DFT results

rutile GeO2 (P4_2/mnm, no. 136), initial symmetry Pnnm / DFT-PBEsol / ρ_calc: 6.143 g/cm3 / average nearest-neighbor distance: 1.885 Å / a-axis length: 4.426 Å / c-axis length: 2.887 Å / shortest Ge nearest-neighbor distance: 1.885 Å; vs measured: density 6.24 g/cm³ (tetragonal), a = 4.396 Å (298 K, X-ray powder diffraction)